Task: estimate the EAM (force field) result for NiCuAl in P3m1 (remark: doubtful: it relaxed to a cell whose proportions differ from the given one's by over 8%).
Answer: min. optical phonon freq. at Γ (imag. as negative) 83.75 cm⁻¹

Task: estimate the HSE result for chalcopyrite copper gallium diselenide in I-42d.
Answer: calculated band gap 1.30 eV
When CuGaSe2 (I-42d) is measured, the band gap is 1.7 eV (experimental value quoted from Samanta).

Task: estimate the MACE-MPA-0 (machine-learned potential) result for the (001) facet of rutile hafnia (9.6 Å slab).
Answer: surface energy σ 1.77 J m⁻²

Task: estimate the GFN1-xTB (tight binding) result for Si<sub>5</sub>GeC<sub>6</sub> in P31m.
Answer: volume 11.8 A^3/atom

Q: What does GGA-PBEsol give for the (110) facet of CoAl<sub>3</sub> in P4/mmm (5.8 Å slab)?
A: The calculated band gap is 0.00 eV.

Task: estimate the GGA-PBEsol result for Sc substituting for Ca in cotunnite-type CaH2 in Pnma (1 in 8) (remark: doubtful).
Answer: net magnetic moment of the simulation cell (spin only) 0.144 μ_B and maximum atom-resolved spin moment 0.047 μ_B

Task: estimate the PBE0@PBE result for a neutral Mo<sub>W</sub> center in WMoS<sub>4</sub> in P-6m2 (simulation box of 24 atoms).
Answer: calculated largest spacing between adjacent energy levels near the Fermi level 1.989 eV and calculated gap between the highest occupied and lowest unoccupied levels 1.989 eV
As measured, undoped WMoS4 (alloy, P63/mmc) has a band gap of 1.4 eV (photoluminescence at ambient conditions).

Q: What does r²SCAN give for Sr (strontium) in Im-3m?
A: The volume is 55.5 A^3/atom.
When Sr (Fm-3m) is measured, the volume is 56.32 Å³/atom (diffraction).

Task: estimate the SevenNet-l3i5 (machine-learned potential) result for the (100) facet of stishovite (silica) (6.3 Å slab).
Answer: surface energy σ 1.05 J m⁻²
Experimentally, SiO2 (amorphous) has a mean surface energy of 0.259 J/m² (296 K, surface enthalpy, dried precipitated silica gel, heat of solution calorimetry).

Q: What does GGA-PBEsol give for Mg<sub>2</sub>Sc<sub>2</sub>AlGaO<sub>8</sub> in Pm (remark: doubtful)?
A: The direction-averaged hole mass m<sub>h</sub> (harmonic mean) is 2.215 m₀.

Task: estimate the HSE06@PBE result for zinc-blende CdS in F-43m.
Answer: calculated largest spacing between adjacent energy levels near the Fermi level 1.895 eV and calculated gap between the highest occupied and lowest unoccupied levels 1.895 eV
Measurements on it find a band gap of 2.4 eV (sphalerite).

Q: What does SCAN give for the (100) surface of TiO2(B) in C2/m (11.7 Å film)?
A: The electron affinity is 4.69 eV.
As measured, TiO2 (phase not stated) has an electron affinity of 4.1 eV.

Task: estimate the PBE+D3(BJ) result for the (10-10) facet of wurtzite boron phosphide (8.3 Å slab).
Answer: electron affinity 4.44 eV

Task: estimate the LDA result for a sheet of 1T-SnSe2 in P-3m1 (4 layers).
Answer: energy of cleavage 0.30 J m⁻²

Task: estimate the vdW-DF result for the (11-20) facet of Li<sub>4</sub>MgHg<sub>2</sub>Ge in R3m (9.1 Å slab) (remark: doubtful: it includes the strain energy of another functional's geometry).
Answer: surface energy σ 0.75 J m⁻²

Q: What does HSE06@PBE give for Sr<sub>4</sub>H<sub>4</sub>Br<sub>3</sub>Cl in I4mm?
A: The calculated band gap is 5.11 eV.